Calculated properties

Task: estimate the GGA-PBEsol result for ordered CdS$_{0.5}$Se$_{0.25}$Te$_{0.25}$ (Pm, monoclinic).
Answer: energy of formation -0.51 eV per atom

Task: estimate the GW (G₀W₀@PBEsol) result for ordered Sn$_{0.5}$Ge$_{0.5}$Se (Pmc2$_{1}$, orthorhombic) (+1.5% biaxial strain parallel to (001), zero out-of-plane strain).
Answer: calculated smallest direct gap 1.187 eV

Task: estimate the GGA-PBE result for TaNbCN (P3m1, trigonal) (+2.4% biaxial strain parallel to (0001), zero out-of-plane strain).
Answer: density of states within about 0.2 eV of the Fermi level 0.445 states/eV per atom and mean Fermi velocity 4.463 10⁵ m/s

Task: estimate the rVV10 result for GeBi$_{3}$InTe$_{7}$ (P3m1, trigonal).
Answer: volume 34.1 Å³ per atom

Q: What does GGA-PBE give for Pb$_{2}$AlNbO$_{6}$ (P4/mmm, tetragonal) (+1% axial strain in the [110] direction)?
A: The energy relative to the unstrained cell is 0.932 meV/atom and the uniaxial stress, positive in tension is 2.437 GPa.

Q: What does GGA-PBE give for YTaO4 (P-4m2) (remark: doubtful)?
A: The mean electron mass is 0.66 electron masses.

Task: estimate the RPBE result for Mg$_{2}$Cd$_{2}$Zn$_{3}$O$_{7}$ (R3m, rhombohedral).
Answer: volume 14.0 Å³ per atom

Task: estimate the GLLB-SC result for Al$_{3}$SbAs$_{2}$ (P3m1, trigonal) (-4.5% biaxial strain parallel to (0001), zero out-of-plane strain).
Answer: calculated band gap 0.73 eV

Task: estimate the PBE+D3(BJ) result for NbMoS4 (P-6m2) (+1.5% uniaxial strain along [11-20]).
Answer: density of states within about 0.2 eV of the Fermi level 0.436 states/eV per atom, energy relative to the unstrained cell 2.034 meV/atom and uniaxial stress, positive in tension 2.611 GPa

Q: What does r²SCAN give for NbN (Fm-3m) (remark: doubtful)?
A: The density of states at the Fermi level is 0.469 states/eV per atom and the mean Fermi velocity is 8.365 10⁵ m/s.

Q: What does GGA-PBEsol give for Mg$_{3}$CTe (Pm$\bar{3}$m, cubic) (+1.6% biaxial strain parallel to (001), zero out-of-plane strain) (remark: without LO-TO splitting)?
A: The top optical phonon is 522 cm⁻¹.

Task: estimate the GGA-PBEsol result for cadmium gallium sulfide (Fd$\bar{3}$m, cubic).
Answer: lowest optical phonon at the zone centre (negative if imaginary) 67.79 cm⁻¹, mean electronic relative permittivity 7.935, long-wavelength refractive index (mean over directions) 2.817 and birefringence (extraordinary less ordinary index) 0.000
Measurements on CdGa2S4 (I-4) find a refractive index of 2.3 (in the basal plane). Measurements on CdGa2S4 (I-4) find an electronic permittivity of 6.2 (along c, 300 K).